* orthorhombic LaScO3 in Pnma: r2SCAN theoretical density 5.78 g cm⁻³, ΔE vs. competing phases -63 meV per atom, cohesive energy per atom 7.13 eV/atom; vs measured: density = 5.786 g/cm³ (perovskite, from unit-cell volume)
* orthorhombic Hg2CdTeS2 in No. 36: r2SCAN+rVV10 V/N 28.2 Å3/atom
* rhombohedral La8GaAl7O24 in No. 148: HSE06 (remark: without LO-TO splitting) highest Γ-point phonon frequency 770 1/cm
* NaCuMnSe2 in P3m1, neutral Se vacancy: r2SCAN+rVV10 total magnetic moment change ΔM upon vacancy formation 0.00 μ_B
* HfTi4N4 in I4/m: r2SCAN rigidity modulus 140 GPa, elastic modulus 352 GPa
* orthorhombic MgTa2N4 in No. 63: HSE06 calculated energy band gap 1.33 eV
* triclinic thallium bismuth sulfide in No. 2, no spin: r2SCAN formation energy -0.43 eV/atom
* cubic silver molybdate: HSE06 calculated smallest valence-to-conduction band separation at the same k-point 3.65 eV, bandgap calculated with spin–orbit coupling (SOC) 3.57 eV, theoretical density 6.03 g cm⁻³, ΔE vs. competing phases -33 meV per atom; vs measured: optical gap = 3.38 eV (the highest of five samples, the lowest being 3.30 eV, at an unstated temperature, by diffuse reflectance, on a powder), density = 6.18 g/cm³